DFT results

indium pyrosilicate (In₂Si₂O₇) (P2₁/m) by TPSSh → theoretical min. direct gap 3.752 eV
Sn6H16O4P2 (P-1) by r²SCAN → theoretical min. direct gap 3.064 eV
cotunnite (PbCl2) (Pnma) by DD-RSH-CAM → theoretical min. direct gap 5.734 eV; vs observed: band gap = 4.86 eV (probably a direct gap, at an unstated temperature, from optical spectra, on microcrystals embedded in NaCl)
MgCd2F6 (P-31m), on the lattice of MgZn2F6 by mTASK → theoretical min. direct gap 7.238 eV
C₂N₄O₄S₃ (C2/c), -2% biaxial strain parallel to (001) by DD-r2SCANH → theoretical min. direct gap 3.958 eV
AlAsSiS (P3m1) by RS-DDH → theoretical min. direct gap 2.835 eV, median of the energy distribution of optical transitions 5.685 eV
RuAg₂O₂F₄ (C2/m), (010) in-plane biaxial strain of -3%, no out-of-plane cell relaxation by TPSSh → theoretical min. direct gap 1.671 eV
C₆H₂Br₂N₂O (P2₁2₁2₁), at a pressure of 4 GPa by HSE12s → theoretical min. direct gap 2.489 eV, harmonic average of the effective mass of holes over crystal directions 5.644 m0
CuAl2SbSe2 (I-4m2) by HSE06 → theoretical min. direct gap 1.104 eV, harmonic average of the effective mass of holes over crystal directions 0.294 m0
silicon(IV) chloride (SiCl₄) (I4̄3m), at a pressure of 1.5 GPa by HSE06+D3 → theoretical min. direct gap 7.453 eV, harmonic average of the effective mass of holes over crystal directions 1.653 m0
SnSc₆Te₁₀ (R3̄m), +3% biaxial strain parallel to (0001) by M08-HX → theoretical min. direct gap 3.579 eV
AgCuZnSiTe₄ (I4̄) by SCAN+rVV10 → theoretical min. direct gap 0.360 eV
Pb5HgSe6 (C2/m) by HSE06 → theoretical min. direct gap 1.242 eV
TlCuTiSe₃ (P2₁/m) by HSE06 → theoretical min. direct gap 1.048 eV
GaAl₅As₄Sb₂ (P3m1) by HSE06 → theoretical min. direct gap 0.576 eV
Al₄GaAs₅ (I4̄) by HSE06 → theoretical min. direct gap 2.567 eV